DFT results

Formula; Symmetry; Method; Shear modulus [GPa]; Young's modulus [GPa]; Poisson ratio; Density [g/cm³]; Hydrostatic bulk modulus [GPa]; Universal anisotropy index; experiment
tetragonal Sr-Ga-Sn compound SrGa2Sn2; I4/mmm, no. 139; r²SCAN; 10.8; 30.1; 0.40; 5.95; 49.6; 17; -
cubic Sr-Ni-Zn compound Sr3Ni4Zn4; I-43m, no. 217; r²SCAN; 30.5; 79.6; 0.30; 5.92; 67.9; 0.00; -
YBi2InO6; P21/c; r²SCAN; 59.1; 155; 0.31; 8.29; 135; 0.13; -
Sc2FeCo2; Immm; r²SCAN; 37.3; 101; 0.35; 5.66; 114; 1.4; -
trigonal SrNbAsO6; P312, no. 149; r²SCAN; 47.9; 125; 0.31; 4.79; 98.0; 1.5; -
trigonal lanthanum magnesium nickel phosphide LaMgNi2P2; P-3m1, no. 164; r²SCAN; 54.9; 142; 0.29; 5.93; 105; 2.1; -
CaNi6Si4; P-6m2; r²SCAN; 72.3; 190; 0.32; 6.11; 172; 0.08; -
monoclinic Ni-Cu compound NiCu; C2/m, no. 12; r²SCAN; 68.5; 184; 0.34; 9.30; 191; 0.41; Cu0.5Ni0.5 (alloy, Fm-3m): Young's modulus 200 GPa (film, homogeneous annealed foil, (111) texture, in-plane, microtensile test)
hexagonal Y-Mg-Pt-Cu compound Y3Mg3Pt2Cu; P-62m, no. 189; r²SCAN; 26.6; 72.0; 0.35; 6.91; 81.3; 0.44; -
C2H5KN3O4PS; P-1; r2SCAN+rVV10; 8.8; 22.8; 0.30; 1.95; 17.7; 2.6; -
hexagonal chromium gallium carbide; P63/mmc, no. 194; r²SCAN; 94.5; 232; 0.23; 6.50; 143; 0.04; density 6.81 g/cm³ (theoretical density from lattice parameters), bulk modulus 188 GPa (powder, synchrotron XRD in a diamond anvil cell to 50 GPa)
tetragonal Sc-Ni-Pd compound Sc3NiPd2; P4/mmm, no. 123; r²SCAN; 43.3; 116; 0.34; 6.57; 119; 0.03; -